BaMoS4 (001) surface (I4_1/a, #88), slab thickness = 4.1 Å
functional: r2SCAN
surface energy: 0.20 J/m2

Ge2SiC (Cm, #8), neutral vacant Ge site (next to 4 Ge), 32-site supercell
functional: PBEsol
mean outward shift of the defect site's first shell of neighbours: -0.278 Å
largest shift of a host atom: 0.457 Å

fluorite ceric oxide (111) surface, slab thickness = 9.3 Å
functional: PBEsol
surface energy: 0.80 J/m2
observed: CeO2 (Fm-3m): mean surface energy = 1.16 J/m² (surface enthalpy, anhydrous surface, averaged over facets, calorimetry on nanoparticles)

Fe2Ni3Zn (P4/mmm, #123), Pt-for-Ni substitution (site 2 of 4), 16.7% Pt-doped
functional: AM05
density of states within about 0.4 eV of the Fermi level: 0.722 states/eV per atom
spin polarisation near the Fermi level: -43.28 %
net spin moment of the cell: 13.2 μB
largest spin moment on one atom: 2.679 μB

Al4As3P (P-43m, #215), Pb-for-Al substitution, 1-in-16 replacement
functional: PBEsol
net spin moment of the cell: 0.922 μB
largest spin moment on one atom: 0.092 μB

Sc3In2N5 (C2/m, #12), neutral Sc antisite on the In site, 30-atom cell, μ_i = μ_i(pure element)
functional: PBEsol
remark: doubtful: it includes the strain energy of another functional's geometry
formation energy: -4.64 eV

HfTiN2 (P4/mmm), As substituting for N (next to 4 Hf and 2 Ti), 25% As
functional: PBEsol
lattice constant a: 3.533 Å
lattice constant c: 4.406 Å
mean distance from the doped site to its 6 nearest neighbours: 2.503 Å
change in volume per atom: 30.91 %

Ga2TeS (R3m, #160)
functional: r²SCAN+D3(BJ)
formation energy: -0.54 eV/atom

In2AlAs3 (11-20) surface (P3m1, #156), slab thickness = 6.4 Å
functional: HSE06
calculated band gap: 1.10 eV

Hf2TiSnO8 (P2, #3)
functional: AM05
remark: doubtful
hole mass (harmonic mean over directions): 4.029 m_e

HfTiVN3 (Imm2), (010) surface, 4.4 Å film
functional: r2SCAN
remark: doubtful
largest spin moment on one atom: 1.413 μB

ZnSiS3 (010) surface (Cc, #9), slab thickness = 16.7 Å
functional: HSE06@PBE
calculated smallest direct gap: 3.107 eV

LiRh2As (Fm-3m, #225)
functional: r²SCAN+rVV10
density of states within about 0.2 eV of the Fermi level: 0.509 states/eV per atom
mean Fermi velocity: 3.035 10⁵ m/s

1T-CrTe2 (P-3m1), sheet, 1 layer
functional: RPBE
net magnetic moment: 0.80 μB/atom

Si3GeSn2 (P3m1)
functional: PBE
remark: without LO-TO splitting
highest zone-center phonon frequency: 390 cm-1

ReSTe (R3m), sheet, 4 layers
functional: PBE+D3(BJ)
cleavage energy: 0.71 J/m2

RuIn3 (001) surface (P4_2/mnm, #136), slab thickness = 3.7 Å
functional: PBE
work function: 4.01 eV

Mg2Ir5CoB2 (P4/mbm, #127)
functional: r²SCAN+rVV10
density of states within about 0.4 eV of the Fermi level: 0.407 states/eV per atom
spin polarisation near the Fermi level: -26.69 %
largest spin moment on one atom: 2.245 μB

ScInAl2O6 (R3, #146)
functional: MACE-MPA-0 (machine-learned potential)
bulk modulus: 170 GPa

rutile tin(IV) oxide (110) surface, slab thickness = 16.8 Å
functional: HSE06@PBE
electron affinity: 6.50 eV
observed: SnO2 (P42/mnm): electron affinity = 4.8 eV

Na2CdSi (F-43m)
functional: PBE
volume: 21.1 Å³/atom

TiNbCo4 (F-43m, #216), neutral H in an interstitial position, 24-site supercell
functional: PBE
density of states within about 0.4 eV of the Fermi level: 1.446 states/eV per atom
spin polarisation near the Fermi level: -12.30 %
largest spin moment on one atom: 0.491 μB

NbSSe, sheet
functional: r2SCAN
remark: doubtful
density of states within about 0.4 eV of the Fermi level: 0.682 states/eV per atom

Bi3SbSe2Te4 (Cm, #8)
functional: PET-MAD-S 1.6 (machine-learned potential)
remark: without LO-TO splitting
highest zone-center phonon frequency: 172 cm-1

NbIrGe (001) surface (Pnma, #62), slab thickness = 7.5 Å
functional: PBE
surface energy: 2.20 J/m2

WMoGeSi3 (Pm, #6)
functional: r²SCAN+rVV10
density of states within about 0.4 eV of the Fermi level: 0.120 states/eV per atom

ScSbSe2Te (R3m)
functional: LDA
remark: doubtful: it includes the strain energy of another functional's geometry
formation energy: -0.84 eV/atom

zinc-blende HgSe (F-43m)
functional: PET-MAD-S 1.6+D3(BJ) (machine-learned potential)
volume: 29.3 Å³/atom
observed: volume = 28.15 Å³/atom (diffraction)

In2Ga9GeAs12 (P3m1, #156), dopant pair: middle
functional: r²SCAN+D3(BJ)
remark: doubtful: it includes the strain energy of another functional's geometry
interaction energy of the pair (negative for attraction): 0.015 eV

ZnAuGe2 (Pmn21), (010) surface, 13.0 Å film
functional: PBEsol
density of states within about 0.2 eV of the Fermi level: 0.331 states/eV per atom

InGaO3 (0001) surface (R-3, #148), slab thickness = 4.7 Å
functional: LDA
ionization energy: 5.59 eV

baddeleyite (zirconium(IV) oxide)
functional: PET-OMat-S (machine-learned potential)
volume: 12.0 Å³/atom
observed: volume = 11.74 Å³/atom (diffraction)